{"formula": "monoclinic Co1 Pd2 Ru1 Si8", "sg": "P2/m, #10", "case": "pressurized to 2.5 GPa", "xc": "DFT-PBE", "cell parameter a [Å]": 7.033, "b lattice parameter [Å]": 3.888, "lattice parameter c [Å]": 6.934, "density [g/cm^3]": 5.583, "average nearest-neighbour interatomic distance [Å]": 2.361, "avg. NN distance at the Pd site (8 neighbors) [Å]": 2.490}
{"formula": "monoclinic Cr1 K1 La1 O3", "sg": "C2, #5", "case": "+2.4% isotropic strain within the (001) plane", "xc": "DFT-PBEsol", "cell parameter a [Å]": 5.394, "b lattice parameter [Å]": 12.40, "lattice parameter c [Å]": 3.625, "density [g/cm^3]": 5.141, "average nearest-neighbour interatomic distance [Å]": 2.107, "shortest Cr–neighbor distance in the first coordination shell [Å]": 1.931}
{"formula": "MgCuZn", "sg": "Imma", "case": "+3% uniaxial strain along [100]", "xc": "DFT-PBEsol", "cell parameter a [Å]": 5.144, "b lattice parameter [Å]": 5.034, "lattice parameter c [Å]": 6.951, "density [g/cm^3]": 5.655, "average nearest-neighbour interatomic distance [Å]": 2.621, "shortest Mg–neighbor distance in the first coordination shell [Å]": 2.862}
{"formula": "19H-SiC", "case": "+1.5% isotropic strain within the (11-20) plane", "xc": "DFT-r2SCAN", "cell parameter a [Å]": 3.109, "lattice parameter c [Å]": 48.55, "density [g/cm^3]": 3.143, "average nearest-neighbour interatomic distance [Å]": 1.894, "shortest C–neighbor distance in the first coordination shell [Å]": 1.893, "longest C bond length in the first coordination shell [Å]": 1.919, "lab value": "unstrained SiC (6H, P63mc): density = 3.22 g/cm³ (ceramic, 298 K, hot-pressed SiC-N grade, minor sintering additives, about 0.6 wt% O); unstrained SiC (α, 19-layer, P3m1): a = 3.073, c = 47.75 Å"}
{"formula": "monoclinic ordered CuIn0.5Al0.5O2", "sg": "C2/m, #12", "xc": "DFT-PBEsol", "cell parameter a [Å]": 11.49, "b lattice parameter [Å]": 3.053, "lattice parameter c [Å]": 5.422, "density [g/cm^3]": 5.871, "average nearest-neighbour interatomic distance [Å]": 1.882, "lattice parameter β (conventional cell) [degrees]": 98.27}
{"formula": "C54 TiSi2", "sg": "Fddd, #70", "xc": "DFT-PBE", "cell parameter a [Å]": 4.804, "b lattice parameter [Å]": 8.265, "lattice parameter c [Å]": 8.569, "density [g/cm^3]": 4.062, "average nearest-neighbour interatomic distance [Å]": 2.543, "shortest Ti–neighbor distance in the first coordination shell [Å]": 2.559, "lab value": "a = 4.8, b = 8.27, c = 8.55 Å (quoted from Rosenkranz and Frommeyer, on the paper's own axes), density = 3.9 g/cm³ (orthorhombic)"}
{"formula": "monoclinic Cu1 P2", "sg": "P21/c, #14", "xc": "DFT-PBE", "cell parameter a [Å]": 5.812, "b lattice parameter [Å]": 4.832, "lattice parameter c [Å]": 7.551, "density [g/cm^3]": 4.259, "average nearest-neighbour interatomic distance [Å]": 2.230, "lattice parameter β (conventional cell) [degrees]": 112.6, "lab value": "a = 5.8, b = 4.806, c = 7.526 Å (X-ray diffraction, on the paper's own axes), density = 4.2 g/cm³"}
{"formula": "monoclinic Cd2 Hg3 S3 Te3 Zn1", "sg": "Cm, #8", "case": "+0.5% isotropic strain within the (001) plane", "xc": "DFT-r2SCAN", "cell parameter a [Å]": 7.607, "b lattice parameter [Å]": 13.20, "lattice parameter c [Å]": 7.489, "density [g/cm^3]": 6.435, "average nearest-neighbour interatomic distance [Å]": 2.545, "shortest Te–neighbor distance in the first coordination shell [Å]": 2.620}
{"formula": "orthorhombic ordered Pb3SnSe1.5Te2.5", "sg": "Amm2, #38", "case": "-0.5% isotropic strain within the (001) plane", "xc": "DFT-PBEsol", "cell parameter a [Å]": 4.420, "b lattice parameter [Å]": 8.838, "lattice parameter c [Å]": 25.11, "density [g/cm^3]": 7.975, "average nearest-neighbour interatomic distance [Å]": 3.071, "shortest Se–neighbor distance in the first coordination shell [Å]": 2.993}
{"formula": "tetragonal Ge1 Li6 S8 W1", "sg": "P-42m, #111", "xc": "DFT-PBE", "cell parameter a [Å]": 6.073, "lattice parameter c [Å]": 11.95, "density [g/cm^3]": 2.090, "average nearest-neighbour interatomic distance [Å]": 2.314}
{"formula": "ottemannite Sn2S3", "xc": "rVV10", "cell parameter a [Å]": 9.027, "b lattice parameter [Å]": 3.862, "lattice parameter c [Å]": 14.07, "density [g/cm^3]": 4.518, "average nearest-neighbour interatomic distance [Å]": 2.608, "shortest Sn–neighbor distance in the first coordination shell [Å]": 2.548, "lab value": "a = 8.864, b = 3.747, c = 14.02 Å (diffraction, on the paper's own axes), density = 4.806 g/cm³ (ottemannite, calculated from X-ray cell)"}
{"formula": "tetragonal Ta2 Zr1", "sg": "I4/mmm, #139", "case": "+1.5% uniaxial deformation along [001]", "xc": "DFT-PBEsol", "cell parameter a [Å]": 3.331, "lattice parameter c [Å]": 10.41, "density [g/cm^3]": 13.03, "average nearest-neighbour interatomic distance [Å]": 2.847, "shortest Ta–neighbor distance in the first coordination shell [Å]": 2.763, "longest Ta bond length in the first coordination shell [Å]": 3.331}
{"formula": "monoclinic C5 Hf6", "sg": "C2/m, #12", "xc": "DFT-r2SCAN", "cell parameter a [Å]": 5.683, "b lattice parameter [Å]": 9.821, "lattice parameter c [Å]": 5.684, "density [g/cm^3]": 12.56, "average nearest-neighbour interatomic distance [Å]": 2.238, "lattice parameter β (conventional cell) [degrees]": 109.5}
{"formula": "hexagonal B2 Co9 Ni4 Y3", "sg": "P6/mmm, #191", "xc": "DFT-PBE", "cell parameter a [Å]": 4.928, "lattice parameter c [Å]": 10.91}
{"formula": "tetragonal Cd1 H4 Pb1", "sg": "P4/mmm, #123", "case": "pressurized to 8 GPa", "xc": "DFT-PBE", "cell parameter a [Å]": 3.609, "lattice parameter c [Å]": 5.198, "density [g/cm^3]": 7.938, "average nearest-neighbour interatomic distance [Å]": 2.188, "shortest H–neighbor distance in the first coordination shell [Å]": 2.169, "longest H bond length in the first coordination shell [Å]": 2.791}
{"formula": "Li3GdBr6", "sg": "C2/c", "xc": "PBE+U", "cell parameter a [Å]": 7.013, "b lattice parameter [Å]": 12.06, "lattice parameter c [Å]": 13.34, "lattice parameter β (conventional cell) [degrees]": 100.0}
{"formula": "tetragonal ordered InP0.6As0.4", "sg": "I-4m2, #119", "xc": "DFT-PBE", "cell parameter a [Å]": 4.282, "lattice parameter c [Å]": 30.20, "density [g/cm^3]": 4.899, "average nearest-neighbour interatomic distance [Å]": 2.614}
{"formula": "polar orthorhombic HfO2", "sg": "Pca21, #29", "xc": "DFT-PBE", "cell parameter a [Å]": 5.267, "b lattice parameter [Å]": 5.048, "lattice parameter c [Å]": 5.079, "density [g/cm^3]": 10.35, "average nearest-neighbour interatomic distance [Å]": 2.068, "minimum nearest-neighbour distance for Hf [Å]": 2.040, "lab value": "HfO2 (tetragonal, P42/nmc): density = 10 g/cm³ (high-temperature form)"}
{"formula": "ZrTiO4", "sg": "Cmmm", "case": "-0.8% biaxial strain in the (100) plane", "xc": "DFT-PBE", "cell parameter a [Å]": 6.733, "b lattice parameter [Å]": 6.725, "lattice parameter c [Å]": 3.108, "density [g/cm^3]": 4.793, "average nearest-neighbour interatomic distance [Å]": 2.002, "shortest O–neighbor distance in the first coordination shell [Å]": 1.980, "lab value": "unstrained ZrTiO4 (orthorhombic, Pbcn): density = 5.15 g/cm³ (theoretical density from unit cell)"}
{"formula": "orthorhombic ordered Si0.5Sn0.5", "sg": "Fmmm, #69", "case": "-3.6% isotropic strain within the (010) plane", "xc": "DFT-PBEsol", "cell parameter a [Å]": 3.983, "b lattice parameter [Å]": 10.31, "lattice parameter c [Å]": 10.60, "density [g/cm^3]": 4.481, "average nearest-neighbour interatomic distance [Å]": 2.476, "shortest Sn–neighbor distance in the first coordination shell [Å]": 2.591}
{"formula": "ordered Sb2S1.5Se0.5Te", "case": "2D sheet, uniaxial strain of -2.4% in the sheet plane, transverse to the shortest primitive vector", "xc": "DFT-PBEsol", "cell parameter a [Å]": 4.042, "b lattice parameter [Å]": 6.774, "average nearest-neighbour interatomic distance [Å]": 2.753, "thickness d from the bottommost to the topmost atom [Å]": 6.998, "shortest S–neighbor distance in the first coordination shell [Å]": 2.637, "longest S bond length in the first coordination shell [Å]": 3.011}
{"formula": "EuAuCd", "sg": "Pnma", "xc": "PBE+U", "cell parameter a [Å]": 7.632, "b lattice parameter [Å]": 4.636, "lattice parameter c [Å]": 8.922, "lab value": "a = 7.552, b = 4.506, c = 8.786 Å (diffraction, on the paper's own axes)"}
{"formula": "hexagonal Mn1 Se1", "sg": "P63/mmc, #194", "xc": "DFT-PBEsol", "cell parameter a [Å]": 3.677, "lattice parameter c [Å]": 6.048, "density [g/cm^3]": 6.280, "average nearest-neighbour interatomic distance [Å]": 2.606, "shortest Se–neighbor distance in the first coordination shell [Å]": 2.606, "longest Se bond length in the first coordination shell [Å]": 2.606, "lab value": "a = 3.87, c = 6.3 Å (NiAs type, powder, 4.2 K, neutron diffraction); Mn1 Se1 (Fm-3m): density = 5.55 g/cm³ (288 K)"}
{"formula": "HfZrSe4", "sg": "C2/m", "case": "-1% uniaxial strain along [100]", "xc": "PBE+D3(BJ)", "cell parameter a [Å]": 13.58, "b lattice parameter [Å]": 3.735, "lattice parameter c [Å]": 6.442, "density [g/cm^3]": 6.715, "average nearest-neighbour interatomic distance [Å]": 2.668, "shortest Se–neighbor distance in the first coordination shell [Å]": 2.664}
{"formula": "hexagonal Se3 Sr1 Zr1", "sg": "P63/mmc, #194", "case": "pressurized to 1.5 GPa", "xc": "DFT-r2SCAN", "cell parameter a [Å]": 7.016, "lattice parameter c [Å]": 6.332, "density [g/cm^3]": 5.116, "average nearest-neighbour interatomic distance [Å]": 2.832, "shortest Zr–neighbor distance in the first coordination shell [Å]": 2.663, "longest Zr bond length in the first coordination shell [Å]": 2.663}
{"formula": "monoclinic Mn1 O4 Rb1 S1", "sg": "P21/c, #14", "xc": "PBE+U", "cell parameter a [Å]": 5.665, "b lattice parameter [Å]": 9.078, "lattice parameter c [Å]": 10.67, "lattice parameter β (conventional cell) [degrees]": 109.7}
{"formula": "BaFeV2O7", "sg": "Pmn21", "xc": "PBE+U", "cell parameter a [Å]": 5.262, "b lattice parameter [Å]": 5.922, "lattice parameter c [Å]": 10.85}
{"formula": "monoclinic Al2 Lu1 O6 Sc1", "sg": "P21/c, #14", "xc": "DFT-r2SCAN", "cell parameter a [Å]": 8.311, "b lattice parameter [Å]": 5.165, "lattice parameter c [Å]": 5.185, "density [g/cm^3]": 5.527, "average nearest-neighbour interatomic distance [Å]": 1.843, "lattice parameter β (conventional cell) [degrees]": 92.98}
{"formula": "Ba2Zn3O5", "sg": "Immm", "case": "at 4 GPa", "xc": "DFT-PBE", "cell parameter a [Å]": 3.628, "b lattice parameter [Å]": 4.273, "lattice parameter c [Å]": 18.55, "density [g/cm^3]": 6.363, "average nearest-neighbour interatomic distance [Å]": 2.163, "avg. NN distance at the Ba site (8 neighbors) [Å]": 2.818}
{"formula": "triclinic B1 O4 P1", "sg": "P1, #1", "xc": "DFT-PBEsol", "cell parameter a [Å]": 4.459, "b lattice parameter [Å]": 4.524, "lattice parameter c [Å]": 10.21, "density [g/cm^3]": 2.910, "average nearest-neighbour interatomic distance [Å]": 1.462, "shortest O–neighbor distance in the first coordination shell [Å]": 1.339, "lab value": "B1 O4 P1 (tetragonal, I-4): density = 2.804 g/cm³ (X-ray density, grown by chemical transport)"}
{"formula": "orthorhombic B1 Re3", "sg": "Cmcm, #63", "case": "pressurized to 12 GPa", "xc": "DFT-PBE", "cell parameter a [Å]": 2.874, "b lattice parameter [Å]": 9.298, "lattice parameter c [Å]": 7.256, "density [g/cm^3]": 19.51, "average nearest-neighbour interatomic distance [Å]": 2.214, "shortest Re–neighbor distance in the first coordination shell [Å]": 2.200, "lab value": "B1 Re3 (Cmcm): a = 2.89, b = 9.313, c = 7.258 Å (diffraction, on the paper's own axes); B1 Re3 (Cmcm) at ambient pressure: density = 19.4 g/cm³"}
{"formula": "CdZnO2", "sg": "Cm", "case": "-4.5% biaxial strain in the (001) plane", "xc": "DFT-r2SCAN", "cell parameter a [Å]": 11.93, "b lattice parameter [Å]": 3.248, "lattice parameter c [Å]": 8.565, "density [g/cm^3]": 6.463, "average nearest-neighbour interatomic distance [Å]": 2.008, "shortest O–neighbor distance in the first coordination shell [Å]": 1.940}